Computed values

At the PET-OMat-S (machine-learned potential) level, La2TiGaO6 [P4/mmm] shows a bulk elastic modulus of 175 GPa.
According to PET-OMAD-S (machine-learned potential), ordered NbAs$_{0.25}$P$_{0.75}$ [C2] has a bulk elastic modulus of 173 GPa.
According to r2SCAN, AlAsBiGa [I2$_{1}$2$_{1}$2$_{1}$] (on the lattice of GaAlAsSb) has a bulk elastic modulus of 69 GPa.
According to PBEsol, HgSeTe$_{2}$Zn$_{2}$ [P3m1] has a bulk elastic modulus of 49 GPa.
At the PET-OMAD-S (machine-learned potential) level, BiNiO$_{3}$ [R3c] shows a bulk elastic modulus of 140 GPa.
According to PET-MAD-S 1.6 (machine-learned potential), zinc-blende CHf has a bulk elastic modulus of 148 GPa. In experiments on CHf (B1 NaCl, Fm-3m), the bulk modulus is 242 GPa (298 K).
At the PET-OMat-S (machine-learned potential) level, C15 Al$_{2}$Sc shows a bulk elastic modulus of 88 GPa.
According to PET-OMat-S (machine-learned potential), Na$_{6}$PSbTe$_{8}$ [Amm2] has a bulk elastic modulus of 17 GPa.
According to MACE-MPA-0 (machine-learned potential), calcite-type BGaO$_{3}$ [R$\bar{3}$c] has a bulk elastic modulus of 185 GPa.
At the MACE-MPA-0+D3(BJ) (machine-learned potential) level, ZnSO4 [F-43m] shows a bulk elastic modulus of 67 GPa.
According to PET-OMat-S (machine-learned potential), AlC$_{2}$GeTa$_{4}$ [P$\bar{6}$m2] has a bulk elastic modulus of 195 GPa.
At the PBE level, γ-AlTi [P4/mmm] shows a bulk elastic modulus of 114 GPa. Experiment gives AlTi (γ, P4/mmm) a bulk modulus of 111 GPa.
According to PET-OMAD-S (machine-learned potential), In$_{2}$N$_{3}$Sc [P3m1] has a bulk elastic modulus of 135 GPa.
At the revPBE+D3(BJ) level, lime (CaO) shows a bulk elastic modulus of 111 GPa. As measured, it has a bulk modulus of 105.9 GPa (polycrystal, 298 K, adiabatic).
At the PET-OMat-S (machine-learned potential) level, N$_{3}$Sc$_{2}$Y [C2/m] shows a bulk elastic modulus of 177 GPa.
At the PBEsol level, BrClCsIPb [Pmmm] shows a bulk elastic modulus of 21 GPa.
At the PBEsol level, TaNb3P4 [C2] shows a bulk elastic modulus of 207 GPa.
At the GFN1-xTB (tight binding) level, AsB$_{3}$P$_{2}$ [Cm] shows a bulk elastic modulus of 159 GPa.
According to SevenNet-l3i5 (machine-learned potential), Cs2WBr3I3 [R3m] has a bulk elastic modulus of 9 GPa.
At the PET-OMAD-S+D3(BJ) (machine-learned potential) level, Hf$_{3}$N$_{8}$Si$_{3}$ [P$\bar{6}$] shows a bulk elastic modulus of 137 GPa.
According to PBEsol, A15 Nb$_{3}$Si [Pm$\bar{3}$n] has a bulk elastic modulus of 196 GPa.
According to PBEsol, fluorite-type O$_{2}$Sn has a bulk elastic modulus of 209 GPa. As measured, O2Sn (rutile, P42/mnm) has a bulk modulus of 211.73 GPa (298 K, isothermal, Hill average from single-crystal constants, ultrasonic pulse).
According to MACE-MPA-0 (machine-learned potential), Ag$_{3}$Co$_{2}$ [R$\bar{3}$m] has a bulk elastic modulus of 117 GPa.
At the PET-MAD-S 1.6 (machine-learned potential) level, O$_{8}$Ti$_{3}$W [P2/m] shows a bulk elastic modulus of 223 GPa.
According to PBEsol, ordered Ga$_{0.5}$Al$_{0.5}$BN$_{2}$ [Cm] has a bulk elastic modulus of 260 GPa.
According to PBEsol, layered hexagonal AlN (at 10 GPa) has a bulk elastic modulus of 255 GPa. In experiments on AlN (wurtzite, P63mc) at ambient pressure, the bulk modulus is 207.9 GPa.
According to PBE+D3(BJ), CuO$_{2}$Sn [P4mm] has a bulk elastic modulus of 40 GPa.
At the MACE-MPA-0 (machine-learned potential) level, O$_{5}$SiZn$_{3}$ [P4/nmm] shows a bulk elastic modulus of 147 GPa.
At the MACE-MPA-0 (machine-learned potential) level, Co$_{2}$Fe$_{5}$ [C2/m] shows a bulk elastic modulus of 210 GPa.
According to MACE-MPA-0 (machine-learned potential), PbHgTe2 [P4/mmm] has a bulk elastic modulus of 35 GPa.
According to MACE-MPA-0+D3(BJ) (machine-learned potential), LiCl [P63mc] has a bulk elastic modulus of 26 GPa. As measured, LiCl (Fm-3m) has a bulk modulus of 31.8 GPa (single crystal, 295 K, single-crystal elastic constants).
According to MACE-MPA-0 (machine-learned potential), Fe2RhPtB4 [Pm] has a bulk elastic modulus of 227 GPa.